Formula & Symmetry & Case & Method & Volume [Å³/atom] & experiment \\
\hline
ScPtSi & P-62m & - & DFT-r2SCAN & 16.2 & - \\
CsVF3 & P63/mmc & - & r2SCAN+U+rVV10 & 17.7 & - \\
Ni5O6 & C2/m & - & r2SCAN+U & 9.6 & - \\
KMg4Bi3 & Cmcm & - & r2SCAN+rVV10 & 31.3 & - \\
monoclinic SrBeP$_{4}$O$_{12}$ & C2 & - & DFT-HSE06 & 16.4 & - \\
orthorhombic Dy$_{2}$Ni$_{3}$B$_{6}$ & Cmmm & - & DFT-PBE & 10.6 & - \\
SrMgPd3Si & P-6m2 & - & DFT-r2SCAN & 18.6 & - \\
tetragonal TlCuSe$_{2}$ & I$\bar{4}$2d & - & DFT-PBE & 26.7 & volume = 24.81 Å³/atom (diffraction) \\
cubic Na$_{2}$SrSiO$_{4}$ & P2$_{1}$3 & - & DFT-r2SCAN & 14.2 & - \\
tetragonal Li$_{4}$OI$_{2}$ & I4/mmm & - & DFT-PBE & 20.2 & - \\
CsRb2Ag3Bi2 & R-3m & - & DFT-PBE & 37.5 & - \\
LiBO2 & I-42d & - & r2SCAN+D4 & 7.1 & LiBO2 (P21/c): volume = 9.26 Å³/atom (diffraction) \\
ZnSO4 & R-3 & no spin & DFT-r2SCAN & 23.7 & ZnSO4 (Pnma): volume = 11.55 Å³/atom (diffraction) \\
cubic Sr$_{3}$PbO$_{4}$ & Pm$\bar{3}$m & - & DFT-r2SCAN & 17.3 & - \\
Tl4Pb3P4S15 & P1 & - & DFT-r2SCAN & 27.4 & - \\
Al2SiCN2 & Cmc21 & - & DFT-r2SCAN & 10.4 & - \\